First-principles data

## Na2LiF3 (space group Immm)
PW91 results
remark: doubtful: it includes the strain energy of another functional's geometry
excess enthalpy over a mechanical mixture of Fm-3m LiF and Fm-3m NaF: 42.76 meV/atom

## Pb4Se3S (space group Pm-3m)
DFT (LDA) results
excess enthalpy over a mechanical mixture of Fm-3m PbSe and Fm-3m PbS: 9.058 meV/atom

## rock-salt barium telluride, +1% (001) biaxial strain
DFT-r2SCAN results
hole effective mass (harmonic mean over directions): 0.438 m_e
elastic strain energy: 1.980 meV/atom
⟨σ_∥⟩ (tension positive): 0.746 GPa

## delafossite silver indium oxide, +1% (0001) biaxial strain
SCAN results
elastic strain energy: 1.188 meV/atom
⟨σ_∥⟩ (tension positive): 2.002 GPa

## Ti2CGa MAX phase (space group P63/mmc)
PET-MAD-S 1.6 (machine-learned potential) results
ΔH_f: -0.9 eV per atom

## Ag2In3 (space group P-3m1)
DFT-r2SCAN results
c-axis resistivity scaling figure of merit (ρ_0λ): 10.04 10⁻¹⁶ Ω m²

## Ru2Pt (space group P-3m1)
DFT-PBEsol results
bulk modulus B_0: 316 GPa

## TlBiS2 (space group R-3m), at 4 GPa
PET-OMAD-S (machine-learned potential) results
C44: 45.77 GPa
Poisson's ratio (Hill): 0.319
longitudinal sound speed in the polycrystalline material: 3.443 km s⁻¹
isotropic aggregate V_S: 1.775 km s⁻¹
Θ_D (elastic): 204.9 K

## TiNb2CN2 (space group I4/mmm)
DFT-PBEsol results
C33: 519.5 GPa
C44: 125.4 GPa
intraband plasma frequency ω_p (isotropic average): 7.494 eV
intraband plasma frequency ω_p (E ∥ ab): 8.888 eV
intraband plasma energy for polarisation parallel to the c axis: 3.239 eV
(ρλ)_avg over directions: 7.216 10⁻¹⁶ Ω m²

## NaCl-type cadmium sulfide
HSE06@PBE results
calculated VBM–CBM gap: 1.1 eV
lab value: CdS (greenockite, P63mc): band gap = 2.4 eV

## B2 cobalt aluminide
DFT-PBEsol results
near-Fermi-level density of states (DOS, window half-width ≈ 0.2 eV): 0.401 states/eV per atom
average Fermi velocity: 2.924 10⁵ m/s
Voigt–Reuss–Hill shear modulus: 119.4 GPa
VRH Young's modulus: 297.5 GPa
C11: 303.6 GPa
C12: 140.7 GPa
lab value: Young's modulus = 294 GPa (B2)

## NaTaAs2 (space group R-3m)
SevenNet-l3i5 (machine-learned potential) results
bulk modulus B_0: 43 GPa

## periclase (magnesium oxide), +2% (111) biaxial strain
DFT-PBEsol results
lowest zone-center optical phonon frequency (negative if imaginary): 360.9 cm^-1

## B2 nickel monoaluminide (space group Pm-3m)
DFT (LDA) results
bulk modulus B_0: 185 GPa
lab value: bulk modulus = 166 GPa

## Li2AuSn (space group F-43m), at 8 GPa
TPSS results
near-Fermi-level density of states (DOS, window half-width ≈ 0.2 eV): 0.230 states/eV per atom
average Fermi velocity: 11.26 10⁵ m/s

## NbGe3 (space group I4/mmm)
DFT-PBEsol results
ρ: 7.686 g cm⁻³
nearest-neighbor distance averaged over all atoms: 2.724 Å
cell length a: 3.853 Å
c-axis length: 9.049 Å
average distance from the Ge site to its 12 nearest neighbors: 2.889 Å

## ScIrSi3 (space group I4mm)
PET-MAD-S 1.6 (machine-learned potential) results
ΔH_f: -0.7 eV per atom

## CoTe (space group P63/mmc), on the lattice of RhTe
DFT-HSE06 results
calculated VBM–CBM gap: 0.0 eV

## magnesite (MgCO3) (space group R-3c), +1.6% biaxial strain in the (10-10) plane, other dimensions held
DFT-PBEsol results
elastic strain energy: 3.175 meV/atom
⟨σ_∥⟩ (tension positive): 3.862 GPa

## hexagonal close-packed lutetium
DFT-PBE results
lowest zone-center optical phonon frequency (negative if imaginary): 69.35 cm^-1

## Ta2MoN3 (space group P-6m2), using the W2MoN3 cell parameters
DFT-PBEsol results
c-axis resistivity scaling figure of merit (ρ_0λ): 15.32 10⁻¹⁶ Ω m²

## GaBPSb (space group P3m1)
PET-OMAD-S (machine-learned potential) results
ΔH_f: 0.0 eV per atom

## Hf3TiN4 (space group P-6m2)
PET-OMAD-S (machine-learned potential) results
ΔH_f: -1.9 eV per atom

## cubic zinc selenide
PET-OMat-S+D3(BJ) (machine-learned potential) results
mean atomic volume: 23 Å³ per atom
lab value: volume = 22.55 Å³/atom (diffraction)